compound  space group  system  method  remark  result  expt.
tetragonal CaMnF₄  I4/mcm  (001) plane strained biaxially by +1.2%  DFT-PBE  -  lowest Γ-point phonon frequency excluding acoustic modes (imaginary reported as negative) -73.65 cm⁻¹  -
hexagonal CdZn₂Se₃  P6₃mc  -  DFT-PBEsol  doubtful: it includes the strain energy of another functional's geometry  ΔH_f -0.55 eV atom⁻¹  -
Mo₅B₂Si (T2)  -  pressure: 10 GPa  DFT-PBE  -  calculated energy band gap 0.00 eV  Mo5B2Si (I4/mcm) at ambient pressure: band gap 0 eV (a metal, no gap)
monoclinic ReWMoO₉  P2/m  -  DFT-PBEsol  -  density of states within about 0.4 eV of the Fermi energy 0.125 states/eV per atom  -
monoclinic Sn₂GeSi₃N₈  Pm  -  DFT-PBE  -  unit-cell parameter a 8.073 Å; unit-cell edge length b 3.117 Å; c-axis length 8.078 Å; mass per unit volume 4.687 g/cc; average nearest-neighbor distance ⟨d_NN⟩ 1.800 Å; conventional unit-cell parameter β 118.0 deg  -
tetragonal Ru₂PtAgAl  I4mm  uniaxially strained by +4.5% along [110]  MACE-MPA-0 (machine-learned potential)  -  elastic strain energy 12.63 meV atom⁻¹; tension-positive uniaxial stress 5.726 GPa  -
orthorhombic InAl₃Sb₂As₂  Amm2  -  DFT-PBEsol  doubtful: the gap is so narrow that the bands may be inverted  hole effective mass m_h* harmonically averaged over directions 0.106 m_0  -
tetragonal MnFe₂Pt₄Ni₅  P4mm  uniaxially strained by -3% along [001]  DFT-PBEsol  -  mean lateral strain ε_lat 1.130 %  -
Mo2Co  Fm-3m  at 6 GPa  DFT (LDA)  -  average volume per atom 14.6 Å^3/atom  -
GaBNP  Pmm2  on the lattice of AlBNP  hybrid DFT (HSE06)  -  calculated minimum direct band gap 0.736 eV  -
HfRu2IrO8  Pmmm  +1.5% biaxial strain in the (100) plane  DFT-PBE  -  unit-cell parameter a 3.140 Å; unit-cell edge length b 6.634 Å; c-axis length 6.654 Å; mass per unit volume 8.397 g/cc; average nearest-neighbor distance ⟨d_NN⟩ 2.013 Å; distance from iridium to the closest atom in its first coordination shell 1.999 Å  -
monoclinic PtPdGeSi  Cc  -  DFT-PBE  doubtful: it includes the strain energy of another functional's geometry  energy relative to the Pm ordering -9.552 meV atom⁻¹  -
tetragonal Ge₃Si  P4̄m2  -  DFT (r2SCAN)  -  ΔH_f 0.01 eV atom⁻¹  -
tetragonal LiNaO  P4/nmm  (001) plane strained biaxially by -1.6%  DFT-PBEsol  -  strain perpendicular to the (001) plane 1.224 %  -
gamma TiAl  -  (100) plane strained biaxially by -2.4%  MEAM (force field)  -  lowest Γ-point phonon frequency excluding acoustic modes (imaginary reported as negative) 249.1 cm⁻¹  -
FeCoO2  P2/m  -1.5% biaxial strain in the (100) plane  DFT-PBEsol  doubtful: the average over energy may be far from the value at the Fermi level itself, and can even change the other way  density of states within about 0.4 eV of the Fermi energy 0.566 states/eV per atom  -
trigonal LaYO₃  P3m1  uniaxially strained by +2% along [0001]  DFT-PBEsol  -  calculated minimum direct band gap 3.959 eV  -
In4As3Sb  Amm2  -  DFT-PBEsol  -  maximum first-shell bond length around arsenic 2.685 Å  -
Bi2Te3-type In₂Te₃  -  (0001) plane strained biaxially by +1.2%  PBE+D3(BJ)  -  density of states within about 0.2 eV of the Fermi energy 0.277 states/eV per atom; elastic strain energy 2.038 meV atom⁻¹; average of the two in-plane principal stresses (tension taken as positive) 0.867 GPa  -
monoclinic TiRuO₃  Cc  -  DFT-PBE  -  calculated minimum direct band gap 0.868 eV  -
rhombohedral SnGe₃Te₄  R3m  -  DFT-PBEsol  -  average volume per atom 27.8 Å^3/atom  -
cubic VZr  Pm3̄m  uniaxially strained by +2.4% along [001]  DFT-PBEsol  -  mass per unit volume 6.427 g/cc; average nearest-neighbor distance ⟨d_NN⟩ 2.879 Å; distance from vanadium to the closest atom in its first coordination shell 2.879 Å; maximum first-shell bond length around vanadium 2.879 Å; mean lateral strain ε_lat -0.889 %  -
Tl3AsSe2S  Cm  -  DFT-PBEsol  -  unit-cell parameter a 7.267 Å; unit-cell edge length b 9.627 Å; c-axis length 6.091 Å; mass per unit volume 7.687 g/cc; average nearest-neighbor distance ⟨d_NN⟩ 2.650 Å; conventional unit-cell parameter β 117.1 deg  -
YScV2Si4S4  I4mm  +2.4% biaxial strain in the (001) plane  DFT (r2SCAN)  -  average volume per atom 16.6 Å^3/atom  -